Computed values

KMn<sub>2</sub>O<sub>4</sub> (space group Pm, #6) was studied in r2SCAN+U, where its mean atomic volume equals 14 Å³/atom. CaBrCl (space group P2/m) was studied in PBE, where its mean atomic volume equals 35 Å³/atom. Within r2SCAN, NaWO<sub>3</sub> (space group Im-3, #204) is found to have a mean atomic volume of 11 Å³/atom. Experiment gives NaWO3 (Pm-3m) a volume of 11.41 Å³/atom (diffraction). Within PBE, Gd5H7S4 (space group R3m) is found to have a mean atomic volume of 14 Å³/atom. Within r2SCAN, KCu(CN)<sub>2</sub> (space group C2/m, #12) is found to have a mean atomic volume of 21 Å³/atom. Within r2SCAN, Y2Co2Al (space group Immm) is found to have a mean atomic volume of 19 Å³/atom. Within r2SCAN+rVV10, TlBaBr<sub>3</sub> (space group Pnma, #62) is found to have a mean atomic volume of 35 Å³/atom. Within r2SCAN+U, MnTiO<sub>3</sub> (space group Pnma, #62) is found to have a mean atomic volume of 10 Å³/atom. In experiments on MnTiO3 (R-3), the volume is 10.89 Å³/atom (diffraction). Ba<sub>3</sub>SnO<sub>4</sub>(O<sub>2</sub>) (space group Cmmm, #65) was studied in HSE06, where its mean atomic volume equals 17 Å³/atom. Within r2SCAN, Na<sub>2</sub>BaW<sub>2</sub>O<sub>8</sub> (space group P-3, #147) is found to have a mean atomic volume of 20 Å³/atom. Within r2SCAN+rVV10, LaGaO<sub>3</sub> (space group Imma, #74) is found to have a mean atomic volume of 12 Å³/atom. Measurements on LaGaO3 (Pnma) find a volume of 11.74 Å³/atom (diffraction). Mg3ZrCu2 (space group P4/nmm) was studied in r2SCAN, where its mean atomic volume equals 18 Å³/atom. Within r2SCAN+rVV10, Ag3SbS3 (space group P63) is found to have a mean atomic volume of 24 Å³/atom. In experiments on Ag3SbS3 (R3c), the volume is 21.94 Å³/atom (diffraction). Within r2SCAN, ErAu (space group Pm-3m) is found to have a mean atomic volume of 22 Å³/atom. Experiment gives it a volume of 21.94 Å³/atom (diffraction). YSeCl<sub>7</sub> (space group R3, #146) was studied in r2SCAN+D4, where its mean atomic volume equals 29 Å³/atom. Within r2SCAN+rVV10, VW<sub>3</sub>S<sub>6</sub>Cl<sub>2</sub> (space group P3m1, #156) is found to have a mean atomic volume of 19 Å³/atom. Within r2SCAN+rVV10, K<sub>4</sub>SeS<sub>2</sub> (space group R-3m, #166) is found to have a mean atomic volume of 36 Å³/atom. Within r2SCAN, Ca<sub>3</sub>La<sub>3</sub>Au<sub>8</sub> (space group R3, #146) is found to have a mean atomic volume of 25 Å³/atom. Within r2SCAN+rVV10, NaMo<sub>2</sub>O<sub>4</sub> (space group P-1, #2) is found to have a mean atomic volume of 12 Å³/atom. Within r2SCAN, NaDyS<sub>2</sub> (space group R-3m, #166) is found to have a mean atomic volume of 22 Å³/atom. Within PBE, GdAs (space group Fm-3m) is found to have a mean atomic volume of 26 Å³/atom. When it is measured, the volume is 25.08 Å³/atom (diffraction). HfFe<sub>6</sub>Ge<sub>6</sub> (space group P6/mmm, #191) was studied in PBE, where its mean atomic volume equals 14 Å³/atom. As measured, HfFe6Ge6 (P6/mmm) has a volume of 13.48 Å³/atom (diffraction). Cs<sub>2</sub>NiO<sub>3</sub> (space group C2/m, #12) was studied in r2SCAN, where its mean atomic volume equals 25 Å³/atom. Cr<sub>2</sub>Si<sub>4</sub>O<sub>11</sub> (space group P1, #1) was studied in r2SCAN+U, where its mean atomic volume equals 13 Å³/atom. Cd<sub>3</sub>MnS<sub>4</sub> (space group P-43m, #215) was studied in r2SCAN, where its mean atomic volume equals 24 Å³/atom. Within r2SCAN, Nb<sub>2</sub>Co<sub>3</sub>Ni (space group P6<sub>3</sub>/mmc, #194) is found to have a mean atomic volume of 13 Å³/atom. Within r2SCAN, NaC<sub>4</sub>N<sub>3</sub> (space group R-3c, #167) is found to have a mean atomic volume of 14 Å³/atom. Within r2SCANh, 2H delafossite AuAlO<sub>2</sub> is found to have a mean atomic volume of 11 Å³/atom. Within r2SCAN, NiThSe<sub>3</sub> (space group Pnma, #62) is found to have a mean atomic volume of 22 Å³/atom. Within r2SCAN+U, MgMnGe<sub>2</sub>O<sub>6</sub> (space group C2/c, #15) is found to have a mean atomic volume of 11 Å³/atom. Within PBE, FeTiS<sub>2</sub> (space group P-3m1, #164) (no spin) is found to have a mean atomic volume of 14 Å³/atom. NbGa3 (space group I4/mmm) was studied in PBE, where its mean atomic volume equals 16 Å³/atom. Measurements on NbGa3 (I4/mmm) find a volume of 15.69 Å³/atom (diffraction).